Simulation summary

Task: estimate the hybrid DFT (HSE06) result for Ga₃BN₃P in No. 8 (on the lattice of Al3BN3P).
Answer: calculated electronic band gap 0.7 eV

Q: What does DSH give for InSbF₆ in No. 148?
A: The calculated electronic band gap is 6.4 eV.

Task: estimate the hybrid DFT (HSE06) result for TlTaF₆ in No. 148 (remark: doubtful: it relaxed to a cell whose proportions differ from the given one's by over 8%).
Answer: calculated electronic band gap 6.4 eV

Task: estimate the rev-vdW-DF2 result for CuNCO in No. 11 (-0.75% biaxial strain in the (001) plane) (remark: doubtful: it relaxed to a cell whose proportions differ from the given one's by over 8%).
Answer: calculated electronic band gap 2.8 eV

Task: estimate the DFT (PBEsol) result for Ba₂CaRuS₆ in No. 87.
Answer: calculated electronic band gap 0.0 eV

Task: estimate the hybrid DFT (HSE06) result for AgCu₄Sn in No. 216.
Answer: calculated electronic band gap 0.0 eV

Q: What does B3PW91 give for RbAg₂TlSe₂ in No. 12?
A: The calculated electronic band gap is 1.5 eV.

Q: What does DFT (r2SCAN) give for Sr₂Zn₄Ga₃Sn in No. 115 (-2.4% biaxial strain in the (110) plane)?
A: The calculated electronic band gap is 0.0 eV.

Task: estimate the B3LYP result for Ga₆P₄SbAs in No. 21.
Answer: calculated electronic band gap 1.9 eV

Q: What does DFT (r2SCAN) give for Ta2Pt3 in Immm?
A: The calculated electronic band gap is 0.0 eV.

Task: estimate the DFT (r2SCAN) result for Na₂PbI₄ in No. 65.
Answer: calculated electronic band gap 3.2 eV

Q: What does DD-r2SCANH give for AgBiSiSe₄ in No. 5 (C2 order) (remark: doubtful: the cells may differ in a second way, such as a distortion that only some of them made, so their differences needn't come from the stated change)?
A: The calculated electronic band gap is 1.8 eV.

Q: What does PBEsol+DMFT give for Fe₂Pd₅ in No. 15 (-1.6% uniaxial strain along [010])?
A: The calculated electronic band gap is 0.0 eV.

Task: estimate the hybrid DFT (HSE06) result for moncheite (PtTe₂) (+2% biaxial strain in the (0001) plane).
Answer: calculated electronic band gap 0.0 eV
Experimentally, PtTe2 (layered 1T, P-3m1) has a band gap of 0.5 eV (monolayer, scanning tunneling spectroscopy).

Task: estimate the rMS-RPBEl result for LaZnGa in P63mc.
Answer: calculated electronic band gap 0.0 eV

Q: What does PBEsol+SOC give for MnAl₂B₂ in No. 127?
A: The calculated electronic band gap is 0.0 eV.

Q: What does sX-LDA give for WReTe₄ in No. 59?
A: The calculated electronic band gap is 0.0 eV.

Task: estimate the DFT (PBEsol) result for Sc2Ni6B in Fm-3m (+1.6% uniaxial strain along [110]).
Answer: calculated electronic band gap 0.0 eV

Task: estimate the vdW-DF-cx result for PtN₂O₂ in No. 166.
Answer: calculated electronic band gap 1.6 eV

Task: estimate the hybrid DFT (HSE06) result for W₂P₃ in No. 12.
Answer: calculated electronic band gap 0.0 eV

Task: estimate the optB86b-vdW result for TaRh in Pmma.
Answer: calculated electronic band gap 0.0 eV
Experimentally, TaRh (phase not stated) has a band gap of 0 eV (a metal, no gap).

Q: What does hybrid DFT (HSE06) give for AuSe in C2/c?
A: The calculated electronic band gap is 0.0 eV.
In the lab, AuSe (β, C2/m) shows a band gap of 0.7 eV (bulk).

Q: What does TM give for TaTi₃Si₄C₈ in No. 160 (at 8 GPa)?
A: The calculated electronic band gap is 0.0 eV.

Q: What does DD-r2SCANH give for Cs₂H₂Te in No. 15?
A: The calculated electronic band gap is 4.6 eV.

Task: estimate the r2SCANh result for Ba₂CdSeO₆ in No. 225.
Answer: calculated electronic band gap 1.5 eV

Task: estimate the DFT (PBEsol) result for TiCr₅Ga₂ in No. 115 (+1.5% uniaxial strain along [100]).
Answer: calculated electronic band gap 0.0 eV

Task: estimate the BEEF-vdW result for InGa₃BP₅ in No. 160 (-1.5% biaxial strain in the (11-20) plane).
Answer: calculated electronic band gap 0.2 eV

Q: What does DD-RSH-CAM give for ZnSnF₆ in No. 148?
A: The calculated electronic band gap is 10.3 eV.

Q: What does CAM-B3LYP give for MgAu2SiSe4 in I-42m?
A: The calculated electronic band gap is 3.4 eV.

Q: What does AM05 give for AgMnAuAsTe₄ in No. 82?
A: The calculated electronic band gap is 0.0 eV.

Task: estimate the hybrid DFT (HSE06) result for Nb3Au in Pm-3n.
Answer: calculated electronic band gap 0.0 eV
In the lab, it shows a band gap of 0 eV (A15, a metal, no gap).

Task: estimate the HSE06+D3(BJ) result for ScHSSe in Cmc21 (+1% biaxial strain in the (010) plane).
Answer: calculated electronic band gap 2.0 eV